monoclinic Mg3Cr2O6 (space group #12), double counting: following, kelvin: 600
functional: PBEsol+DMFT at 600 K, paramagnetic
largest screened local moment along one axis from paramagnetic DMFT: 2.9 μ_B
maximum DMFT instantaneous local moment √⟨m_z²⟩: 3.06 μ_B

InGaS3 (space group Cmc21)
functional: DD-r2SCANH with spin-orbit coupling
smallest vertical gap relative to the band gap E_g, both from DD-r2SCANH: 0.14 eV

tetragonal ThPt2Sn2 (space group #129)
functional: r²SCAN
calculated density: 12.82 g/cm^3
formation energy with respect to competing phases: 87 meV/atom
atomisation energy per atom: 5.63 eV atom⁻¹
DOS at the Fermi level: 0.35 per eV per atom

orthorhombic ZnNiF4 (space group #65)
functional: r²SCAN
largest atomic magnetic moment: 1.72 μ_B
μ_0M_s: 0.00 T
lowest energy among non-FM spin configurations, referenced to FM: -2 meV per magnetic atom

CaPtIn (space group Pnma)
functional: r²SCAN
shear modulus: 29 GPa
Young's modulus: 77 GPa

cubic MnGeF6 (space group #225)
functional: r2SCAN+U+rVV10
largest atomic magnetic moment: 4.26 μ_B
μ_0M_s: 0.00 T
lowest energy among non-FM spin configurations, referenced to FM: -6 meV per magnetic atom

LiMnSi2O6 (space group C2/c)
functional: r2SCAN+U+rVV10
calculated density: 3.48 g/cm^3
formation energy with respect to competing phases: 6 meV/atom

orthorhombic GdBiThO2 (space group #63)
functional: r²SCAN
formation energy per atom: -2.92 eV atom⁻¹

monoclinic NaHSO4 (space group #9)
functional: r2SCAN+rVV10
net magnetic moment μ: 0.00 μ_B/atom

tetragonal Li2LaTe2 (space group #139)
functional: PBE
calculated density: 5.45 g/cm^3
formation energy with respect to competing phases: 94 meV/atom
atomisation energy per atom: 3.63 eV atom⁻¹
DOS at the Fermi level: 0.40 per eV per atom

tetragonal TiGeSi4O12 (space group #82)
functional: r²SCAN
calculated direct band gap: 5.09 eV

orthorhombic Rb2CO3 (space group #63)
functional: r²SCAN
net magnetic moment μ: 0.00 μ_B/atom

hexagonal KNi5 (space group #191)
functional: r²SCAN
net magnetic moment μ: 0.57 μ_B/atom

MnRh2Se4 (space group Fd-3m), pair: Mn Rh
functional: PET-OMATPES, in a cluster expansion on structures that the potential relaxed and DFT didn't
critical temperature for disordering predicted by a machine-learned interatomic potential's cluster expansion: 3584 K
anti-site defect concentration at T = 1000 K (MLIP-trained CE): 0.3 %
E_ord (MLIP-CE): 83 meV/atom

monoclinic LiMnScF7 (space group #9)
functional: r2SCAN+U
calculated density: 3.36 g/cm^3
formation energy with respect to competing phases: 29 meV/atom

cubic KSi (space group #218)
functional: HSE06
calculated direct band gap: 1.82 eV

cubic CsBa3GeCl3 (space group #221)
functional: r²SCAN
formation energy per atom: -1.89 eV atom⁻¹

rhombohedral K4BeP2 (space group #166)
functional: PBE
calculated density: 1.65 g/cm^3
formation energy with respect to competing phases: -73 meV/atom
atomisation energy per atom: 2.42 eV atom⁻¹

CaAg2Fe2S5 (space group Cmc21)
functional: r²SCAN
formation energy per atom: -0.75 eV atom⁻¹

Co2F5 (space group Immm)
functional: r2SCAN+U
volume: 12.7 A^3/atom

rhombohedral HfTaN3 (space group #161)
functional: r²SCAN
calculated density: 11.09 g/cm^3
formation energy with respect to competing phases: 39 meV/atom
atomisation energy per atom: 7.25 eV atom⁻¹

orthorhombic Th2Ru3Ir3B4 (space group #44)
functional: r²SCAN
largest atomic magnetic moment: 0.07 μ_B
μ_0M_s: 0.02 T
abs(P(E_F)): 8 %

rhombohedral Li15Mg2Si3 (space group #166)
functional: PBE
formation energy per atom: -0.17 eV atom⁻¹

monoclinic Ba2LaNbO6 (space group #14)
functional: r²SCAN
volume: 16.2 A^3/atom
experiment: Ba2LaNbO6 (C2/m): volume 16.10 Å³/atom (diffraction)